Computed values

Task: estimate the N12-SX result for the (11-20) surface of sodium actinium telluride (NaAcTe2) in R-3m (9.4 Å thick film).
Answer: calculated band gap 2.49 eV

Q: What does DFT (r2SCAN) give for the (11-20) surface of zirconium iron antimonide (ZrFeSb) in P6_3mc (4.3 Å thick film)?
A: The calculated band gap is 0.00 eV.

Q: What does hybrid DFT (HSE06) give for a (311)-oriented film of platinum dialuminide (≈7 Å thick, Al → In substitution at the outermost Al sites)?
A: The calculated band gap is 0.00 eV.

Q: What does hybrid DFT (HSE06) give for PtPd2Au in C2/m?
A: The calculated band gap is 0.00 eV.

Q: What does MS-PBEl give for Ca2Ru2BC in P4mm?
A: The calculated band gap is 0.00 eV.

Task: estimate the evGW0@r2SCAN result for strontium palladium selenide (SrPdSe2) in Cmcm.
Answer: calculated band gap 0.86 eV

Task: estimate the hybrid DFT (HSE06) result for the (11-20) surface of Mg2Cd3S3Te2 in R3m (4.3 Å film).
Answer: calculated band gap 3.33 eV

Q: What does DFT (r2SCAN) give for the (10-10) surface of Cu7Zn2 in P-62m (18.0 Å film)?
A: The calculated band gap is 0.00 eV.

Task: estimate the HISS result for SrAg3Ga in I4mm.
Answer: calculated band gap 0.00 eV

Q: What does HSE06@PBE give for BiSbSSe2 in Cm?
A: The calculated band gap is 0.70 eV.

Q: What does hybrid DFT (HSE06) give for the (110) surface of Mg3RhCu2 in P4/mmm (8.9 Å film)?
A: The calculated band gap is 0.00 eV.

Q: What does DFT (LDA) give for the (100) surface of W-Mo compound W6Mo in Fmmm (7.9 Å thick film)?
A: The calculated band gap is 0.00 eV.

Task: estimate the hybrid DFT (HSE06) result for cesium magnesium tin telluride (Cs2MgSnTe4) in I-42m.
Answer: calculated band gap 2.00 eV

Task: estimate the hybrid DFT (HSE06) result for tribarium silicate in P-43m.
Answer: calculated band gap 4.44 eV

Task: estimate the HISS result for the (11-20) surface of Ir-Co compound IrCo in P-6m2 (6.6 Å thick film).
Answer: calculated band gap 0.00 eV

Q: What does HSE12s give for Mn2Fe2PdNi in Amm2?
A: The calculated band gap is 0.00 eV.

Task: estimate the DFT (LDA) result for the SnNaF2Br(010) surface in P2_1/m (6.1 Å thick film).
Answer: calculated band gap 3.51 eV

Task: estimate the DFT (LDA) result for the ordered Mg0.5Cd0.5S(010) surface in Pmc2_1 (14.1 Å thick film).
Answer: calculated band gap 2.03 eV

Q: What does hybrid DFT (HSE06) give for the (10-10) surface of Ru-Co-Ni compound RuCoNi2 in R-3m (6.6 Å thick film)?
A: The calculated band gap is 0.00 eV.

Task: estimate the DFT-PBEsol result for the Fe-Pd-Cu compound FePd2Cu in P4/mmm.
Answer: calculated band gap 0.00 eV

When Sn3U (Pm-3m) is measured, the band gap is 0 eV (a metal, no gap).
Q: What does hybrid DFT (HSE06) give for L12 Sn3U (remark: not the ground state)?
A: The calculated band gap is 0.00 eV.

Task: estimate the hybrid DFT (HSE06) result for the (010) surface of Nb-W-Mo compound Nb3WMo6 in P2_1/m (9.0 Å thick film).
Answer: calculated band gap 0.00 eV

Task: estimate the HISS result for the (110) surface of Ta-W compound Ta5W4 in I4/mmm (20.5 Å thick film).
Answer: calculated band gap 0.00 eV

Task: estimate the HSE12s result for the (100) surface of Ga-Bi compound GaBi2 in I4/mmm (9.3 Å thick film).
Answer: calculated band gap 0.00 eV

Task: estimate the hybrid DFT (HSE06) result for the (10-10) surface of scandium copper germanide (ScCuGe) in P-62m (22.3 Å thick film).
Answer: calculated band gap 0.00 eV

Task: estimate the hybrid DFT (HSE06) result for a (101)-oriented film of Ta-Pt-Ni compound Ta4PtNi (≈8 Å thick, Ni → Pd substitution at the outermost Ni sites).
Answer: calculated band gap 0.00 eV

Q: What does DFT-PBEsol give for a (100)-oriented film of Ti-W-Cu compound TiWCu (≈8-Å-thick layer, indices in the ordered crystal's lattice basis)?
A: The calculated band gap is 0.00 eV.

Q: What does HSE12s give for the (100) surface of magnesium hafnium nitride (MgHf4N5) in I4/m (10.6 Å thick film)?
A: The calculated band gap is 0.00 eV.

Measurements on bulk BiSbSe2Te (alloy, R-3m) find a band gap of 0.16 eV (300 K, onset of infrared transmittance).
Task: estimate the HSE06+D3 result for a 2D slab of BiSbSe2Te in P2_1/m (1 layer thick).
Answer: calculated band gap 1.42 eV

Task: estimate the DFT-PBEsol result for Sc4C2F in R-3m.
Answer: calculated band gap 0.00 eV

Q: What does GAM give for Cu2CsCl2I in P2_1/m?
A: The calculated band gap is 2.16 eV.

Q: What does hybrid DFT (HSE06) give for La6PtSe5 in C2/m?
A: The calculated band gap is 0.00 eV.